First-principles data

Calculations on CeGa6Ir2La (No. 38) ((001)-plane biaxial strain: -1%) with r²SCAN (remark: without LO-TO splitting) yield a highest-frequency Γ mode without LO–TO splitting of 251 cm⁻¹.
With GGA-PBEsol, we obtain for COV2 (No. 160) an electronic density of states near the Fermi level (within about 0.2 eV) of 0.683 states/eV per atom, an average electron speed at the Fermi level of 3.180 10⁵ m/s, a shear modulus (VRH average) of 115.8 GPa, an isotropic Young's modulus in the Voigt–Reuss–Hill (VRH) scheme of 298.5 GPa, a single-crystal elastic constant C11 of 419.7 GPa and a single-crystal elastic constant C12 of 54.96 GPa.
In the lab, CaO6V2 (C2/m) shows a highest zone-centre phonon of 958 cm⁻¹ (powder, Raman spectroscopy). With GGA-PBEsol, we obtain for CaO6V2 (No. 12) (remark: without LO-TO splitting) a highest-frequency Γ mode without LO–TO splitting of 995 cm⁻¹.
Calculations on CILaN2 (No. 11) with GGA-PBEsol (remark: doubtful) yield an orientationally averaged effective hole mass (harmonic average) of 0.550 m0.
Calculations on BrF2K (No. 166) with PET-MAD-S 1.6 (machine-learned potential) yield an E_form of -1.9 eV/atom.
Calculations on BaSrCaB2O6 (Cm) with GGA-PBEsol yield an E_form of -2.9 eV/atom.
With GGA-PBEsol, we obtain for AuBr2Cl2K2 (No. 65) ((001)-plane biaxial strain: -1%) a calculated VBM–CBM gap of 0.0 eV.
With GGA-PBEsol, we obtain for ordered Ge0.75Si0.25 (No. 156) a frequency of the lowest Γ-point optical mode (negative values denote imaginary frequencies) of 50.11 cm⁻¹, an average lattice thermal conductivity at room temperature of 33.55 W/m·K, a lattice contribution to the thermal conductivity normal to the c axis at room temperature of 37.50 W/m·K, a κph ∥ c at room temperature of 25.64 W/m·K and an isotopically pure lattice thermal conductivity κ_pure at room temperature, averaged over x, y and z of 36.78 W/m·K.
With GGA-PBEsol, we obtain for Cu2GaBS4 (I-42m) a calculated lowest direct bandgap of 0.666 eV.
Calculations on GaMgRu (No. 107) with RPA@r²SCAN (remark: doubtful: it includes the strain energy of another functional's geometry) yield an E_form of -0.2 eV/atom.
Calculations on Au2InPt (No. 123) with MACE-MPA-0 (machine-learned potential) yield a single-crystal elastic constant C44 of 27.03 GPa, a Hill-averaged Poisson ratio of 0.415, a polycrystalline longitudinal sound velocity of 3.266 km/s, a polycrystalline shear wave velocity of 1.246 km/s and a θD^el of 160.8 K.
With GGA-PBEsol, we obtain for MgO5Sr4 (No. 139) (remark: without LO-TO splitting) a highest-frequency Γ mode without LO–TO splitting of 607 cm⁻¹.
With r²SCAN+rVV10+SOC, we obtain for GaPt2SiZn4 (No. 187) an E_form of -0.4 eV/atom.
Experimentally, unstrained GeO6Se2 (P21/c) has a band gap of 5.27 eV (powder, optical diffuse reflectance). Calculations on GeO6Se2 (No. 14) ((100)-plane biaxial strain: +1%) with HSE yield a calculated VBM–CBM gap of 5.8 eV.
Calculations on Hf2Te6Ti (No. 164) with r²SCAN+D3(BJ) yield an a of 3.909 angstrom, a lattice parameter c of 20.04 angstrom, a mass per unit volume of 7.330 g/cm3 and an average nearest-neighbor distance ⟨dNN⟩ of 2.842 angstrom.
With PET-OMAD-S (machine-learned potential), we obtain for HfNi5 (No. 65) a cell volume per atom of 12 Å3/atom.